Computed values

HfWMo2N4 [P2/m, monoclinic] (under 4 GPa pressure) was studied in GGA-PBE, where its length of lattice vector a equals 4.974 Å, its unit-cell parameter b equals 2.909 Å, its lattice constant c equals 5.762 Å, its ρ_calc equals 12.16 g/cc, its mean NN distance equals 2.189 Å and its shortest bond length from N to its first coordination sphere equals 2.173 Å.
Within GGA-PBE, CoFe [P-6m2, hexagonal] (remark: doubtful) is found to have a length of lattice vector a of 2.455 Å, a lattice constant c of 3.916 Å, a ρ_calc of 9.322 g/cc and a mean NN distance of 2.417 Å. In the lab, CoFe (phase not stated) shows a density of 8.3 g/cm³ (Permendur, nominal 50% Co).
Within r²SCAN, Ba2YPaO6 [Fm-3m] (at 5 GPa) is found to have a length of lattice vector a of 8.693 Å, a ρ_calc of 6.983 g/cc, a mean NN distance of 2.338 Å, a shortest bond length from Y to its first coordination sphere of 2.199 Å, a maximum distance from Y to its first-shell neighbors of 2.199 Å and a volume change of -3.557 %. In the lab, Ba2YPaO6 (Fm-3m) at ambient pressure shows a = 8.718 Å (X-ray powder camera).
Within PBE+U, MgGd4Ru [F-43m, cubic] is found to have a length of lattice vector a of 13.92 Å. Measurements on it find a = 13.814 Å (powder X-ray diffraction).
MnSnO3 [R3c] (-1% biaxial strain in the (0001) plane) was studied in GGA-PBEsol, where its length of lattice vector a equals 5.309 Å, its lattice constant c equals 14.23 Å, its ρ_calc equals 6.355 g/cc, its mean NN distance equals 2.051 Å, its shortest bond length from Sn to its first coordination sphere equals 2.052 Å and its maximum distance from Sn to its first-shell neighbors equals 2.129 Å.
Within GGA-PBEsol, MgZnO2 [P-6m2] is found to have a length of lattice vector a of 3.475 Å, a lattice constant c of 4.281 Å, a ρ_calc of 4.513 g/cc, a mean NN distance of 2.006 Å, a shortest bond length from O to its first coordination sphere of 2.006 Å and a maximum distance from O to its first-shell neighbors of 2.141 Å.
Within PBE+D3(BJ), AlBN2 [P3m1, trigonal] (under 4.5 GPa pressure) is found to have a length of lattice vector a of 2.673 Å, a lattice constant c of 19.40 Å, a ρ_calc of 2.731 g/cc, a mean NN distance of 1.681 Å, a shortest bond length from B to its first coordination sphere of 1.543 Å and a maximum distance from B to its first-shell neighbors of 1.584 Å.
Within GGA-PBEsol, Ni2GeSi [Pmc21] (+1.2% biaxial strain in the (001) plane) is found to have a length of lattice vector a of 3.469 Å, a unit-cell parameter b of 5.696 Å, a lattice constant c of 5.129 Å, a ρ_calc of 7.148 g/cc, a mean NN distance of 2.298 Å and a shortest bond length from Ni to its first coordination sphere of 2.274 Å.
Within r²SCAN, MgHf2O5 [Cmcm] is found to have a length of lattice vector a of 3.939 Å, a unit-cell parameter b of 10.26 Å, a lattice constant c of 10.36 Å, a ρ_calc of 7.315 g/cc, a mean NN distance of 2.008 Å and a shortest bond length from Hf to its first coordination sphere of 1.966 Å.
Within GGA-PBE, NdCr4P4 [P4_2/nmc, tetragonal] is found to have a length of lattice vector a of 5.758 Å and a lattice constant c of 7.633 Å.
Ge2As2Te5 [P-3m1] (-2% biaxial strain in the (0001) plane) was studied in rev-vdW-DF2, where its length of lattice vector a equals 4.070 Å, its lattice constant c equals 17.03 Å, its ρ_calc equals 6.341 g/cc, its mean NN distance equals 2.892 Å, its shortest bond length from As to its first coordination sphere equals 2.837 Å and its maximum distance from As to its first-shell neighbors equals 3.014 Å. Measurements on unstrained Ge2As2Te5 (trigonal, P-3m1) find a = 4.084, c = 17.01 Å and a density of 6.3 g/cm³ (X-ray density).
Within GGA-PBE, aluminum nitride (+1.2% uniaxial deformation along [11-20]) is found to have a length of lattice vector a of 3.130 Å, a lattice constant c of 5.005 Å, a ρ_calc of 3.182 g/cc, a mean NN distance of 1.903 Å, a shortest bond length from N to its first coordination sphere of 1.903 Å and a maximum distance from N to its first-shell neighbors of 1.915 Å. Experimentally, unstrained AlN (wurtzite, P63mc) has a = 3.111, c = 4.979 Å and a density of 3.26 g/cm³ (300 K).